C10H6Br2O2S3 (P-1): theory against experiment

### Volume
| source | value | notes |
|---|---|---|
| r2SCAN+rVV10 | 13.36 Å³/atom | calculated |
| expt. | 13.64 Å³/atom | 100 K, diffraction |